DFT results

At the r2SCAN+rVV10 level, LiMg₃InO₅ [Cmcm] shows a computed least direct gap of 3.83 eV. Experiment gives Li2CdSiS4 (Pmn21) a band gap of 3.76 eV. According to HSE06 hybrid DFT, Li₂CdSiS₄ [Pmn2₁] has a computed least direct gap of 3.90 eV. At the HSE06 hybrid DFT level, NaCu₃S₂ [Fd3̄m] shows a computed least direct gap of 2.41 eV. At the r2SCAN meta-GGA level, Cu3MoAsSe3 [Pma2] shows a computed least direct gap of 0.76 eV. According to HSE06 hybrid DFT, Sr6Zr2SnO10S2 [P-1] has a computed least direct gap of 3.88 eV. Experimentally, Cu3SbS4 (I-42m) has a band gap of 0.74 eV (famatinite, 298 K) and a density of 4.635 g/cm³ (famatinite, 300 K). At the HSE06 hybrid DFT level, famatinite Cu₃SbS₄ shows a computed least direct gap of 0.82 eV, a density of 4.64 g/cm³ and an energy above competing phases of -35 meV/atom. At the HSE06 hybrid DFT level, CuBe2AlS4 [Pc] shows a computed least direct gap of 4.07 eV. According to HSE06 hybrid DFT, sulvanite Cu₃VS₄ [P4̄3m] has a computed least direct gap of 2.38 eV. At the HSE06+D3 level, Li₂CdSiSe₄ [Pmn2₁] shows a computed least direct gap of 3.17 eV, a computed band gap with spin-orbit coupling of 3.07 eV, a density of 4.31 g/cm³ and an energy above competing phases of -22 meV/atom. According to r2SCAN+U+rVV10, Mn(H₂PO₃)(H₂PO₂) [Cc] has a computed least direct gap of 5.14 eV. Experiment gives CaO (NaCl type, Fm-3m) a smallest direct gap of 6.88 eV (single crystal, 2 K, direct gap at X point). According to r2SCAN meta-GGA, CaO [P6₃/mmc] has a computed least direct gap of 4.34 eV. According to HSE06 hybrid DFT, Bi₂Si₃O₉ [P6₃/m] has a computed least direct gap of 5.09 eV and a computed band gap with spin-orbit coupling of 4.79 eV.